SrScSn in P4/nmm, no. 129 by vdW-DF-cx => atomic volume 31 Å³ per atom
Rh3Pd3Zn3InGa2 in Cmm2, at 8 GPa by r2SCAN meta-GGA => atomic volume 14 Å³ per atom
carborundum in P-6m2, no. 187, -1% uniaxial strain along [11-20] by rev-vdW-DF2 => atomic volume 14 Å³ per atom; vs experiment: unstrained SiC (R3m): volume = 10.33 Å³/atom (diffraction)
Zr2NiAl8 in P4/mmm, no. 123 by MACE-MPA-0 (machine-learned potential) => atomic volume 16 Å³ per atom